DFT results

DFT-HSE06 gives Si2(CN2)N2 (Aea2, #41) a calculated VBM–CBM gap of 5.8 eV. DFT-r2SCAN gives Sc6Ni24Ge12B (P2/m, #10) (no spin) an average volume per atom of 13 Å³ per atom. DFT-r2SCAN gives V3Mn3Si2 (R32, #155) (no spin) a mass density of 6.75 g/cm³, a cohesive energy Ec of 4.52 eV/atom and a DOS at EF of 0.60 per eV per atom. DFT-r2SCAN gives K2CuNbSe4 (Fddd, #70) a mass density of 3.87 g/cm³, a signed distance to the hull of all other phases (positive above) of -4 meV per atom and a cohesive energy Ec of 3.88 eV/atom. DFT-r2SCAN predicts that the (110) surface of YTaRu2 (Fm-3m, #225) has a surface energy σ of 1.9 J/m^2. DFT-r2SCAN predicts that HfW31 (Fm-3m, #225) has a K0 of 313 GPa. DFT-HSE06 predicts that Ba3AgN (P63/mmc, #194) has a calculated VBM–CBM gap of 0.0 eV. DFT-r2SCAN gives the (101) surface of GdIrGe (Pnma, #62) a surface energy σ of 1.1 J/m^2. DFT-r2SCAN predicts that Heusler Co2MnSi (Fm-3m, #225) has a shear modulus of 129 GPa and an elastic modulus (E) of 328 GPa. the Bethe-Salpeter equation (on r2SCAN's bands, from HSE06's gap) gives Mg2ZnO3 (P-3m1, #164) (gap: HSE06) an energy of the lowest optically active exciton (with Eg from HSE06) of 4.96 eV. DFT-r2SCAN predicts that ErPdSb (F-43m) has a mass density of 9.48 g/cm³ and a signed distance to the hull of all other phases (positive above) of -164 meV per atom. DFT-r2SCAN predicts that Be15NiO16 (P1, #1) has a shear modulus of 124 GPa and an elastic modulus (E) of 312 GPa. RPBE gives the (112) surface of ZrCuGe2 (P4/nmm) an O adsorption energy (RPBE) of -0.56 eV, an adsorption energy of CO calculated with the RPBE functional of -0.95 eV and a RPBE adsorption energy difference ΔE_O − ΔE_CO of 0.40 eV. G0W0@r2SCAN (with r2SCAN's spin-orbit coupling added) gives Al2SiSe (I-42d, #122) a smallest direct bandgap in single-shot GW (G₀W₀) with spin–orbit effects of 2.20 eV and a calculated Eg,dir − Eg (G0W0+SOC) of 0.16 eV. DFT-r2SCAN gives Be2Si2As3P (C2, #5) a calculated VBM–CBM gap of 1.3 eV. PBE0 predicts that Ca3EuTi8F40 (Cm, #8) has an E_form of -3.7 eV/atom. derived from HSE06, and from the study of self-trapping (r2SCAN, with the carrier's self-interaction removed), with any spin-orbit correction gives Sr3Ga2O6 (P21, #4) a calculated band gap (including any spin-orbit correction) minus the self-trapped hole level depth of 2.64 eV. DFT-PBEsol predicts that eta2-CuAl (C2/m, #12) has a shear modulus of 75 GPa and an elastic modulus (E) of 189 GPa. Experiment gives CuAl (C2/m) a Young's modulus of 155 GPa. r2SCAN+rVV10 gives the (101) surface of RbPbBr3 (Pnma, #62) a VBM depth below vacuum of 6.5 eV. DFT-r2SCAN gives Co2ZnGe (Fm-3m, #225) a shear modulus of 84 GPa and an elastic modulus (E) of 219 GPa. r2SCAN+rVV10 predicts that BiNbO4 (P-1, #2) has a mass density of 7.49 g/cm³, a signed distance to the hull of all other phases (positive above) of -31 meV per atom and a cohesive energy Ec of 5.77 eV/atom. Experiment gives BiNbO4 (phase not stated) a density of 7.297 g/cm³ (from XRD lattice parameters). DFT-r2SCAN predicts that Mn2RuGe5 (P-4n2, #118) has an average volume per atom of 15 Å³ per atom. DFT-r2SCAN predicts that L10 PdHg has a K0 of 130 GPa. DFT-r2SCAN predicts that Mg2GeSiP4 (I-4, #82) has a net spin moment of 0.0 Bohr magnetons per atom.